compound & symmetry & expt. & functional & result \\
\hline
LiAg2SbO4 & P2/m & - & HSE06 & computed smallest direct band-gap energy E_g,dir 1.95 eV; computed E_g (with SOC) 1.72 eV; density ρ 6.51 g/cc; energy above the convex hull of competing phases 32 meV per atom \\
MgSnN2 (magnesium tin nitride) & Pna21 & MgSnN2 (alloy, Fm-3m): band gap = 2.3 eV & HSE06 & computed smallest direct band-gap energy E_g,dir 2.30 eV; computed E_g (with SOC) 2.30 eV \\